NaZnSb in P4/nmm, +1% biaxial strain in the (001) plane by PBEsol => volume 24 Å³ per atom [observed: unstrained NaZnSb (P4/nmm): volume 24.61 Å³/atom (diffraction)]
sinoite (disilicon dinitride oxide), +3% uniaxial deformation along [010] by PET-OMat-S (machine-learned potential) => volume 12 Å³ per atom [observed: unstrained Si2N2O (Cmc21): volume 11.82 Å³/atom (diffraction)]